DFT results

Task: estimate the r2SCAN result for Hf5ZrC2P2 in Amm2.
Answer: volume per atom 16.0 Å³/atom

Task: estimate the SevenNet-0 (machine-learned potential) result for W6CoPtNi4 in Amm2 (-3% (100) biaxial strain).
Answer: volume per atom 13.6 Å³/atom

Task: estimate the SevenNet-0+D3(BJ) (machine-learned potential) result for GeBi2 in Pbam.
Answer: volume per atom 31.1 Å³/atom

Task: estimate the PBEsol result for Ta2Hf3CrN6 in C2/m.
Answer: volume per atom 10.8 Å³/atom

Task: estimate the HISS result for TiRhCoCd in F-43m.
Answer: volume per atom 14.2 Å³/atom

Task: estimate the r2SCAN result for LiAgCrO4 in I-4.
Answer: volume per atom 14.5 Å³/atom

Q: What does r2SCAN give for SnGe11Si2 in R3m (under an applied pressure of 6 GPa)?
A: The volume per atom is 21.6 Å³/atom.

Q: What does r2SCAN give for strontium trisulfide in Aea2 (+2.4% (001) biaxial strain)?
A: The volume per atom is 25.9 Å³/atom.

Q: What does r2SCAN give for CoAl6Ge2 in P-62m (P-62m site ordering, fraction of unlike pairs = 50%)?
A: The volume per atom is 15.7 Å³/atom.

Task: estimate the SevenNet-l3i5 (machine-learned potential) result for In5Ga3As8 in Pmm2 (Pmm2 order with 54% unlike pairs).
Answer: volume per atom 27.4 Å³/atom

Task: estimate the WC result for LaSr3Pd in I4mm.
Answer: volume per atom 39.9 Å³/atom

Task: estimate the PET-OMat-S (machine-learned potential) result for Ti5Mn3 in P4/mmm.
Answer: volume per atom 14.3 Å³/atom

Q: What does PBEsol give for Au5Sn4Bi in P3m1?
A: The volume per atom is 23.6 Å³/atom.

Q: What does HSE06 give for BaTeP2O8 in C2/m?
A: The volume per atom is 15.1 Å³/atom.

Task: estimate the rVV10 result for C8H4P2 in P21/c (remark: doubtful: it relaxed to a cell whose proportions differ from the given one's by over 8%).
Answer: volume per atom 13.9 Å³/atom

Task: estimate the PBEsol result for CrIr5 in Cmmm (up-up-down spin configuration).
Answer: volume per atom 13.6 Å³/atom

Task: estimate the MACE-MPA-0 (machine-learned potential) result for Pt2AuAl in P4/mmm.
Answer: volume per atom 15.6 Å³/atom

Task: estimate the r2SCAN result for EuAuZn2Ge in I4mm.
Answer: volume per atom 19.8 Å³/atom

Task: estimate the PBEsol result for Nb2VNi in Ama2 (+0.8% uniaxial strain along [010]).
Answer: volume per atom 14.8 Å³/atom

Task: estimate the PBEsol result for MnNi2P in P4/mmm (remark: doubtful: it relaxed to a cell whose proportions differ from the given one's by over 8%).
Answer: volume per atom 10.6 Å³/atom

Experimentally, CaO (Fm-3m) has a volume of 13.94 Å³/atom (298 K, diffraction).
Task: estimate the LDA result for rock-salt quicklime.
Answer: volume per atom 13.1 Å³/atom

Task: estimate the HSE12 result for CsRb3Gd4Te8 in R-3m.
Answer: volume per atom 38.8 Å³/atom

Task: estimate the HSE06 result for Li2RaGeSe4 in I-42m.
Answer: volume per atom 26.7 Å³/atom

In the lab, C2H7NS (Cc) at ambient pressure shows a volume of 9.54 Å³/atom (193 K, diffraction).
Task: estimate the HSE06+D3 result for C2H7NS in Cc (under an applied pressure of 4.5 GPa).
Answer: volume per atom 7.7 Å³/atom